First-principles data

MgZn5Se3Te3 [P3m1] by PBE+U (remark: doubtful: the differences between the cells may be largely numerical noise or rounding) → average electron effective mass 0.13 m_0
ScAlO3 (scandium orthoaluminate) [R32], at the lattice parameters of ScGaO3 by GGA-PBEsol → mean distance to the closest neighbouring atom 1.997 Å, Al-site bond length averaged over the 6 nearest neighbours 1.994 Å
TaW3Ge2Si6 [Cm] by WC → mean density of states in a window of roughly ±0.4 eV centred on EF 0.244 states/eV per atom
Li-Pd-Al compound LiPdAl2 [Fm-3m] by LDA → average volume per atom 13.5 Å³ per atom; vs expt.: volume = 13.81 Å³/atom (diffraction)
BaSr2Zr3O9 (barium strontium zirconium oxide) [P4/mmm], at the lattice parameters of BaSr2Ti3O9 by HSE → theoretical E_gap 5.08 eV
ordered InSe0.25S0.75 [P-3m1], P-3m1 site ordering, fraction of unlike pairs = 17% by PBE+D3(BJ) → formation energy per atom -0.57 eV per atom
VZrSe4, sheet, +1.2% biaxial strain in its plane by LDA → mean density of states in a window of roughly ±0.2 eV centred on EF 0.627 states/eV per atom, spin polarization around the Fermi energy 79.38 %, largest on-site spin moment 1.036 μB
TiN (titanium(III) nitride), [001]–[110] shear strain: +3% by GGA-PBE (remark: without LO-TO splitting) → highest-frequency Γ mode without LO–TO splitting 511 cm⁻¹
ordered PtGe0.25Si0.75 [Pm], uniaxially strained by +2% along [100], zero transverse strain by GGA-PBEsol → mean distance to the closest neighbouring atom 2.439 Å, shortest Ge nearest-neighbour distance 2.517 Å, longest Ge–X distance (X = first-shell neighbor) 2.948 Å
ordered Mg0.75Zn0.25F2 [Immm] by GGA-PBEsol → average volume per atom 11.1 Å³ per atom
LiAgTaNbO6 [R3], uniaxial strain ∥ [1-100]: +2% by GGA-PBEsol → c-axis lattice parameter 13.80 Å, D_calc 6.998 g/cm³, mean distance to the closest neighbouring atom 1.975 Å, shortest Li nearest-neighbour distance 2.163 Å, longest Li–X distance (X = first-shell neighbor) 2.294 Å, average Poisson strain -0.549 %
Sr2IrPdO6 (strontium iridium palladium oxide) [I4/m], at the lattice parameters of Sr2IrNiO6 by optB88-vdW → mean density of states in a window of roughly ±0.2 eV centred on EF 0.514 states/eV per atom, spin polarization around the Fermi energy -41.83 %, largest on-site spin moment 0.838 μB
La2TiMnO6 (lanthanum titanium manganese oxide) [P4/mmm] by GGA-PBEsol → mean density of states in a window of roughly ±0.2 eV centred on EF 0.301 states/eV per atom, spin polarization around the Fermi energy -22.07 %, largest on-site spin moment 3.360 μB
Rh-Pt-Al compound RhPtAl2 [P4/mmm], -2.25% (001) biaxial strain, out-of-plane dimension fixed by GGA-PBEsol (remark: without LO-TO splitting) → highest-frequency Γ mode without LO–TO splitting 412 cm⁻¹
ordered Mg0.75Cd0.25O [Pm-3m], (001) biaxial strain, ε = -1% by GGA-PBEsol → theoretical E_gap 1.01 eV
Mo (molybdenum) by PBE+D3(BJ)-ATM+SOC → bulk modulus K 275 GPa; vs expt.: bulk modulus = 272 GPa
B2 TiRu by r²SCAN → bulk modulus K 231 GPa
NiIn2SnO6 (nickel indium tin oxide) [P-6m2], (0001) biaxial strain, ε = +2.4% by GGA-PBEsol → ε⊥ (normal to the (0001) plane) -2.195 %
YAlN2 (yttrium aluminum nitride) [P-6m2] by r²SCAN → lowest q = 0 optical phonon frequency ν_opt (minus sign if imaginary) -369.5 cm⁻¹
ZrTiTa4Si12 (zirconium titanium tantalum silicide) [P2] by r²SCAN → average volume per atom 14.7 Å³ per atom
Al-Cd compound AlCd2 [I4/mmm], at the lattice parameters of AlAu2 by GGA-PBEsol → mean distance to the closest neighbouring atom 2.760 Å, Cd-site bond length averaged over the 14 nearest neighbours 2.959 Å
TaNb2AsO10 [Pm] by GGA-PBE → shortest O nearest-neighbour distance 1.711 Å, longest O–X distance (X = first-shell neighbor) 1.931 Å
Eu3O2S [P-3m1] by GGA-PBEsol → magnetic moment 3.45 μB/atom
MgS (magnesium monosulfide) [P6_3mc] by AM05 → average electron effective mass 0.26 m_0
cuprite red copper oxide, uniaxial strain ∥ [111]: +3% by rigid-ion Morse (force field) → strain energy per atom 1.883 meV atom⁻¹, uniaxial stress (+ tensile, − compressive) 1.536 GPa
SeS2 (selenium disulphide) [C2], (010) biaxial strain, ε = -1% by PET-MAD-S 1.6+D3(BJ) (machine-learned potential) (remark: doubtful: it relaxed to a cell whose proportions differ from the given one's by over 8%) → average volume per atom 26.0 Å³ per atom
caesium-I by GGA-PBE → mean density of states in a window of roughly ±0.2 eV centred on EF 1.270 states/eV per atom, mean magnitude of the group velocity on the Fermi surface 5.502 10⁵ m/s
Li2TaNbO6 [R3] by GGA-PBEsol → theoretical E_gap 4.11 eV
Ta-V-Re compound TaVRe [Imma] by r²SCAN → mean density of states in a window of roughly ±0.2 eV centred on EF 0.771 states/eV per atom
VS2 (vanadium(IV) sulfide), 2D form by r²SCAN → theoretical E_gap 0.50 eV
Ta6CN2 [P312] by GGA-PBE (remark: doubtful: it includes the strain energy of another functional's geometry) → formation energy per atom -0.83 eV per atom
HgZnSTe [P3m1], (0001) biaxial strain, ε = -0.75% by r²SCAN → cell parameter a 4.231 Å, c-axis lattice parameter 13.95 Å, D_calc 6.537 g/cm³, mean distance to the closest neighbouring atom 2.526 Å, shortest Hg nearest-neighbour distance 2.552 Å, longest Hg–X distance (X = first-shell neighbor) 2.815 Å